First-principles data

At the HSE level, the (0001) surface of alpha-quartz GeO2 in P3221 (5.7 Å film) shows an electron affinity of 5.79 eV.
According to GGA-PBE, zinc on the gallium site in cubic ordered Mo$_{3}$Ga$_{0.5}$Al$_{0.5}$ in Pm-3 (1 in every 4 substituted) (remark: doubtful: it includes the strain energy of another functional's geometry) has a substitution energy of 0.73 eV.
According to GGA-PBE, Zn substituting for Ga (next to 4 Sb) in Ga3AsSb2 in P3m1 (1 in 12) has a density of states within about 0.4 eV of the Fermi level of 0.140 states/eV per atom.
According to GGA-PBE, monoclinic W$_{2}$MoSi$_{6}$ in C2/m has a lattice constant a of 12.05 Å, a lattice constant b of 4.564 Å, a lattice constant c of 4.547 Å, a density of 8.545 g/cm³, a mean distance to the nearest neighbour of 2.607 Å and a β of the conventional cell of 100.7 °.
At the GGA-PBE level, the (010) face of orthorhombic FeNiB$_{2}$ in Amm2 (film 5.8 angstroms in thickness) shows a mean distance to the nearest neighbour of 1.917 Å, a distance between the film's outermost nuclei of 4.265 Å and a shortest distance between two atoms of 1.732 Å.
At the PBE+D3(BJ) level, HfZrN2Br2 in Pmm2 shows a mean electronic relative permittivity of 5.619 and a long-wavelength refractive index (mean over directions) of 2.370.
At the GGA-PBE level, trigonal Ag$_{5}$Hg in P3m1 shows an energy of formation of 0.04 eV per atom.
According to r2SCAN+rVV10, Ni substituting for Cu in CuInS2 in P63/mmc (1 in 8) has a net spin moment of the cell of 1 μB and a largest spin moment on one atom of 0.839 μB.
According to HSE03, a neutral yttrium vacancy in tetragonal ordered YSc$_{0.5}$In$_{0.5}$N$_{2}$ in I4/mmm (32-atom host supercell) has a theoretical gap between filled and empty levels of 0.000 eV and a largest spin moment on one atom of 0.354 μB.
At the r²SCAN level, CeNi2SiGe in I4mm shows a density of states within about 0.2 eV of the Fermi level of 1.147 states/eV per atom.
According to GGA-PBEsol, AlB2-type tantalum diboride has a volume of 9.0 Å³ per atom. As measured, TaB2 (P6/mmm) has a volume of 8.90 Å³/atom (diffraction).
According to PBEsol+D3(BJ), a two-dimensional crystal of monoclinic ZnGeCl$_{6}$ in C2 (2 monolayers) has a theoretical smallest direct gap of 2.560 eV.
At the GGA-PBE level, 2H-molybdenum ditelluride in P6$_{3}$/mmc shows a theoretical band gap of 0.71 eV. When MoTe2 (P63/mmc) is measured, the band gap is 1.0 eV (single crystal, resistivity versus temperature).
At the GGA-PBEsol level, the (100) face of tetragonal ordered K$_{0.4}$Na$_{0.6}$Cl in I4/mmm (film 6.3 angstroms in thickness) shows a surface energy of 0.28 J/m².
According to revPBE, rhombohedral MgSnAs$_{2}$ in R3m (remark: doubtful) has a density of states within about 0.2 eV of the Fermi level of 0.049 states/eV per atom.
According to PBEsol+D3(BJ), zinc on the gallium site in trigonal ordered In$_{0.75}$Ga$_{0.25}$Se$_{0.5}$S$_{0.5}$ in P3m1 (doped at 1 in 4, biaxially strained by -3% in the (0001) plane) (remark: doubtful) has a theoretical widest gap near the Fermi level of 0.972 eV.